Within PBEsol, W2CuPt (Pmm2) is found to have a volume per atom of 14.4 Å³ per atom. NbV4C3 (P63/mmc) (under 5 GPa pressure) was studied in GFN1-xTB (tight binding), where its volume per atom equals 9.8 Å³ per atom. AgBiSe2 (I41/amd) was studied in PET-OMat-S (machine-learned potential), where its volume per atom equals 25.4 Å³ per atom. Measurements on AgBiSe2 (R-3m) find a volume of 24.77 Å³/atom (diffraction). Within PET-MAD-S 1.6 (machine-learned potential), Ga7AlSb8 (Pmm2) ((001) biaxial strain, ε = -2.4%) is found to have a volume per atom of 28.3 Å³ per atom. Within r2SCAN, wurtzite BP (P63mc) is found to have a volume per atom of 11.6 Å³ per atom. Experiment gives BP (F-43m) a volume of 11.68 Å³/atom (diffraction). TaCo2 (Fd-3m) was studied in r2SCAN (remark: doubtful), where its volume per atom equals 12.8 Å³ per atom. Measurements on it find a volume of 12.59 Å³/atom (diffraction). GaAl3Sb4 (R3m) (+1.5% biaxial strain in the (0001) plane) was studied in PBE, where its volume per atom equals 30.9 Å³ per atom. W4S5Se3 (Cm) (Cm chemical order, 40% hetero-pairs) was studied in GFN1-xTB (tight binding), where its volume per atom equals 17.6 Å³ per atom. Within PET-MAD-S 1.6 (machine-learned potential), Ta3Nb3AsP5 (Cm) is found to have a volume per atom of 16.1 Å³ per atom. Within MACE-MPA-0 (machine-learned potential), HfCu (Pm-3m) is found to have a volume per atom of 16.9 Å³ per atom. Within PET-OMAD-S (machine-learned potential), PbAl2ZrO6 (P4/mmm) is found to have a volume per atom of 10.1 Å³ per atom. Within SevenNet-0 (machine-learned potential), HfTi2N3 (I4/mmm) ((100) biaxial strain, ε = +1.2%) is found to have a volume per atom of 10.6 Å³ per atom. Within PBEsol+D3, zinc blende InAs ((001) biaxial strain, ε = -4.5%) is found to have a volume per atom of 26.8 Å³ per atom. In experiments on unstrained InAs (F-43m), the volume is 27.79 Å³/atom (diffraction). Within PET-OMat-S (machine-learned potential), CuRu (Pm-3m) is found to have a volume per atom of 12.9 Å³ per atom. Within LDA, InAlO2 (I4mm) (under 8 GPa pressure) is found to have a volume per atom of 13.9 Å³ per atom. Within PET-MAD-S 1.6 (machine-learned potential), delta-WN (+3.6% axial strain in the [1-100] direction) is found to have a volume per atom of 10.3 Å³ per atom. Experimentally, unstrained WN (P-6m2) has a volume of 10.23 Å³/atom (diffraction). Y2ScAlN4 (P4mm) was studied in LDA, where its volume per atom equals 12.1 Å³ per atom. Within optB88-vdW, Sc4SeTe5 (R-3m) is found to have a volume per atom of 29.2 Å³ per atom. TaVN2 (P3m1) was studied in PBE, where its volume per atom equals 12.0 Å³ per atom. Within PW91, WP (P63mc) is found to have a volume per atom of 16.5 Å³ per atom. In experiments on WP (Pnma), the volume is 14.39 Å³/atom (diffraction). AgScBi2O7 (I-4m2) (under 2.5 GPa pressure) was studied in SevenNet-l3i5 (machine-learned potential), where its volume per atom equals 15.0 Å³ per atom. K2VAsO6 (Fm-3m) (under 9 GPa pressure) was studied in CHGNet 0.3.0 (machine-learned potential), where its volume per atom equals 10.8 Å³ per atom. Co3Ir2Si10 (R-3m) (-1.6% biaxial strain in the (010) plane) was studied in r2SCAN, where its volume per atom equals 13.3 Å³ per atom. Within PBEsol, SrHf7 (Pmm2) ((001) biaxial strain, ε = +2.25%) is found to have a volume per atom of 23.8 Å³ per atom. Within PBEsol, NaKNb2O6 (R3) is found to have a volume per atom of 12.6 Å³ per atom. Within PBE, NiPbC (F-43m) is found to have a volume per atom of 16.0 Å³ per atom. Within PBEsol, ThPt3 (Pm-3m) is found to have a volume per atom of 18.3 Å³ per atom. Within PBE, K3CuCr2O8 (P-3m1) is found to have a volume per atom of 15.3 Å³ per atom. Within PBE+U, CoP2O4 (P42/mbc) is found to have a volume per atom of 13.6 Å³ per atom. Within PBE, 15R-ZnS (R3m) (-0.5% axial strain in the [1-100] direction) is found to have a volume per atom of 20.1 Å³ per atom. In experiments on unstrained ZnS (15-layer polytype, R3m), the volume is 19.85 Å³/atom (diffraction). Janus SnSSe (P3m1) was studied in optB88-vdW, where its volume per atom equals 25.4 Å³ per atom. Rh3Si2 (P-3m1) ((0001) biaxial strain, ε = -1%) was studied in MACE-MPA-0 (machine-learned potential), where its volume per atom equals 14.0 Å³ per atom.